DFT results

W2HfS5Te [P3m1] | rVV10 | ΔEf -0.9 eV atom⁻¹
silver tin selenide Ag2SnSe3 [Cmc21] | MACE-MPA-0 (machine-learned potential) (remark: without LO-TO splitting) | highest optical phonon frequency at Γ 209 cm⁻¹
Sr-Ag compound SrAg3 [Pmmn] | LDA | atomic volume 22 Å3/atom
anticotunnite Li2O, at 12 GPa | LAK | reciprocal of the direction-averaged inverse hole effective mass 1.571 m_e
In4BP5 [R3m] | PET-OMAD-S (machine-learned potential) | elastic constant C44 29.04 GPa | νH 0.329 | Vickers hardness predicted by an empirical model 4.116 GPa | polycrystalline longitudinal elastic wave velocity vl 4.831 km/s | polycrystalline shear wave velocity 2.437 km/s | θD from elastic constants 287.7 K
NbSeSH [R3m], -1.5% strain applied along the [11-20] axis | HSE06+BSE | n_BSE(589 nm) 3.767
cubic Laves phase HfW2 | r²SCAN | atomic volume 18 Å3/atom; vs lab value: volume = 18.08 Å³/atom (diffraction)
cobalt palladium telluride Co3PdTe8 [C2/m], -1.6% strain applied along the [010] axis | GGA-PBEsol | calculated Eg 0.0 eV